DFT results

compound	space group	system	functional	volume [Å³ per atom]	expt.
cobalt platinum palladium silicide Co2Pt5Pd3Si5	R3m	-	PET-OMat-S (machine-learned potential)	15.7	-
Mg-Sc-Ir compound MgSc2Ir	P4/mmm	-0.5% equibiaxial strain in (110)	vdW-DF-C09	19.8	-
D03 Cu3Al	-	+0.5% uniaxial strain parallel to [111]	PBEsol	12.2	-
Rb3Na3Cd6AsP5	P31m	-	HSE06	26.5	-
Nb-W-Co compound Nb5WCo4	P4/mmm	-0.75% uniaxial strain parallel to [001]	PBEsol	14.3	-
LuPd5Al4	P4/mmm	-	PBEsol	15.0	-
HfMn2Zn3	P4/mmm	-	r2SCAN	15.4	-
C10H9BrClNO2	P21	at 4 GPa	r²SCAN+rVV10+SOC	9.0	C10H9BrClNO2 (P21) at ambient pressure: volume = 10.69 Å³/atom (110 K, diffraction)